Computed values

DFT-HSE06 predicts that the (100) face of orthorhombic BiSb₃Te₆ in Imm2 (6.5 Å slab) has a calculated E_gap of 0.00 eV. In the lab, bulk BiSb3Te6 (alloy, R-3m) shows a band gap of 0.17 eV (FTIR absorption edge).
DFT-r2SCAN gives Mn4VFeAl2 in P4/mmm (remark: doubtful) a calculated E_gap of 0.00 eV.
DFT (LDA) predicts that tetragonal Hf₂TiNi in P4/mmm has a calculated E_gap of 0.00 eV.
DFT-PBEsol gives cubic Cr₂CoGe in F4̄3m (remark: doubtful) a calculated E_gap of 0.00 eV.